Experiment gives Ba2CuF6 (Cmce) a volume of 15.09 Å³/atom (diffraction). According to r2SCAN meta-GGA, Ba2CuF6 (Cmce) has a volume per atom of 15.2 Å3/atom. At the r2SCAN+U level, Ti₃Cr₂La₂Ba₃O₁₅ (Cmmm) shows a volume per atom of 12.3 Å3/atom.